First-principles data

1. beta-SnF$_{2}$ [P2$_{1}$2$_{1}$2$_{1}$, orthorhombic], (001)-oriented surface, terminated by F over Sn, from the bulk band edges: r2SCAN E$_{vac}$ − E$_{CBM}$ 2.28 eV
2. brannerite-type CdV2O6 [C2/m], Si on V's site: r2SCAN with HSE06 band edges photoluminescence linewidth at 300 K for recombination of a conduction-band electron with the defect in charge state 0 0.64 eV
3. PtSnTe [Pca2$_{1}$, orthorhombic], substitutional Sb on the Te site, in the growth that favours it most: r2SCAN with HSE06 band edges formation energy with the Fermi level at midgap 0.50 eV
4. SrMg$_{3}$SiN$_{4}$ [I4$_{1}$/a, tetragonal], N vacancy, site 16f at 0.05 0.08 0.2: r2SCAN with HSE06 band edges (remark: further charges may be stable) photoluminescence linewidth at 300 K for recombination of a conduction-band electron with the defect in charge state +2 0.60 eV
5. ReAl6 [Cmcm], (111) surface, ending in Al over Al and 2 Al: r2SCAN specific surface energy 1.36 J m⁻²
6. WFe$_{2}$P$_{12}$ [Pbcn, orthorhombic], Mn at infinite dilution: r2SCAN (remark: it replaces Fe; with a chemical potential of -1.81 eV for the replaced atom) dissolution energy from the elemental solute -1.26 eV
7. h-BN [P6$_{3}$/mmc, hexagonal], N-on-B antisite defect: HSE06 (remark: further charges may be stable) charge-state transition level (2+/+) referenced to the VBM 0.05 eV, charge-state transition level (2+/+) under the CBM 5.46 eV, charge-state transition level (+/0) referenced to the VBM 1.91 eV, charge-state transition level (+/0) under the CBM 3.61 eV
8. α-SnSe [Pnma], (011) surface, ending in Se over Sn, from the bulk band edges: r2SCAN+rVV10 E$_{vac}$ − E$_{CBM}$ 4.09 eV [lab value: SnSe (orthorhombic (GeS-type, Pnma)): electron affinity = 4.03 eV ((100) face, photoemission plus optical absorption)]
9. AgHg2AlS4 [I-42m], neutral Al vacancy, Al-rich: r2SCAN energy of formation with atoms fixed at their unrelaxed positions 6.71 eV, change in total magnetic moment 1 Bohr magnetons
10. SmZn$_{2}$Al$_{2}$ [I4/mmm, tetragonal], (101)-oriented surface, terminated by Zn over Al: r2SCAN directionally averaged tensile surface stress 2.0 N/m
11. K$_{5}$Y$_{2}$Si$_{4}$O$_{13}$F [P2$_{1}$/m, monoclinic], O-on-F antisite defect: r2SCAN with HSE06 band edges (remark: further charges may be stable) unpaired-electron count n$_{unp}$ at a net charge of 0 1, unpaired-electron count n$_{unp}$ at a net charge of -1 0.00
12. BiPt$_{2}$Te$_{2}$ [P6$_{3}$/mmc, hexagonal]: r2SCAN+rVV10 strain ε of the layer when freed from the bulk -0.2 %, repeat distance per layer in the bulk 7.96 Å, closest interlayer contact distance 3.53 Å
13. Ti$_{2}$ZnN [P6$_{3}$/mmc, hexagonal], Zn$_{i}$ migration, path: the easiest: r2SCAN on a learned potential's paths migration barrier E$_{m}$ 0.10 eV
14. Ca$_{2}$TiO$_{4}$ [Pnma, orthorhombic]: r2SCAN distance between the nearest titanium and oxygen atoms 1.82 Å, distance between the nearest calcium and oxygen atoms 2.31 Å
15. Ba$_{3}$Sc$_{2}$Cr$_{2}$As$_{2}$O$_{5}$ [I4/mmm, tetragonal], (101)-oriented surface, terminated by As over Cr and, on the other side, terminated by ScO over O: r2SCAN averaged surface energy E$_{surf}$ 0.97 J m⁻², average of the principal surface stresses (mean of both faces, tension positive) 1.0 N/m
16. BaDyCuTe$_{3}$ [Cmcm, orthorhombic], (130)-oriented surface, terminated by Cu over Ba, from the bulk band edges: r2SCAN+rVV10 (remark: 4f levels left out) E$_{vac}$ − E$_{CBM}$ 3.31 eV